1. PtMn [P4/mmm]: PET-OMat-S (machine-learned potential) (remark: doubtful: it relaxed to a cell whose proportions differ from the given one's by over 8%) cell volume per atom 15.0 Å³/atom; vs experiment: volume 13.79 Å³/atom (diffraction)
2. TiGeC2 [P6_3mc], +1.6% biaxial strain in the (0001) plane: PET-OMat-S+D3(BJ) (machine-learned potential) cell volume per atom 12.9 Å³/atom